Computed values

HgMg<sub>2</sub>Te<sub>3</sub> (space group P3m1) / DFT (PBEsol) / elastic constant C13: 25.97 GPa / elastic constant C33: 58.85 GPa / elastic constant C44: 10.53 GPa
cubic strontium zirconium trioxide (space group Pm-3m) / hybrid DFT (HSE06) / computed band gap: 4.82 eV
LaSnScTiO<sub>6</sub> (space group F-43m) / DFT (PBE) / volume: 12.9 Å³ per atom
BiSbTe3 (space group Cm) / DFT (LDA) (remark: doubtful: it includes the strain energy of another functional's geometry) / formation energy: -0.11 eV per atom
tausonite (strontium titanium trioxide), (001) in-plane biaxial strain of -0.8% / DFT (LDA) / density: 5.351 g/cm³ / mean distance to the nearest neighbour: 2.079 Å / shortest distance from Sr to its first shell of neighbours: 2.709 Å / longest distance from Sr to its first shell of neighbours: 2.726 Å / strain normal to the (001) plane: 0.475 % [experiment: unstrained SrTiO3 (Pm-3m): density = 5.12 g/cm³ (293 K)]
SbB3N4 (space group Pmm2) / PBE+D3(BJ) / density: 3.333 g/cm³ / mean distance to the nearest neighbour: 1.481 Å / lattice constant a: 2.638 Å / lattice constant b: 6.461 Å / lattice constant c: 6.144 Å / mean distance from the Sb site to its 3 nearest neighbours: 2.233 Å
BaNi<sub>2</sub>As<sub>2</sub> (space group C2/m), (001) plane strained biaxially by +2.4%, remaining dimensions unchanged / DFT (PBEsol) / density of states within about 0.2 eV of the Fermi level: 0.703 states/eV per atom / energy relative to the unstrained cell: 10.88 meV/atom / mean in-plane stress, positive in tension: 3.656 GPa
AuInS<sub>3</sub> (space group C2/c) / DFT (PBEsol) / mean electron effective mass: 0.51 electron masses
ordered GaTe<sub>0.5</sub>Se<sub>0.5</sub> (space group R3m), (0001) in-plane biaxial strain of -1.5% / PBE+D3(BJ) / lowest optical phonon at the zone centre (negative if imaginary): 49.28 cm⁻¹
PrScAgZn (space group P4mm) / DFT (r2SCAN) / density of states within about 0.2 eV of the Fermi level: 1.056 states/eV per atom / mean Fermi velocity: 2.722 10⁵ m/s / spin polarisation near the Fermi level: 43.48 % / largest spin moment on one atom: 2.332 μB
Ta2O5 (space group Pmmn), -1% biaxial strain in the (100) plane / PET-MAD-S 1.6 (machine-learned potential) / volume: 13.6 Å³ per atom [experiment: unstrained Ta2O5 (Pmmm): volume = 12.73 Å³/atom (diffraction)]
PbSi<sub>5</sub>C<sub>5</sub>Sn (space group P3m1) / rev-vdW-DF2 / volume: 13.7 Å³ per atom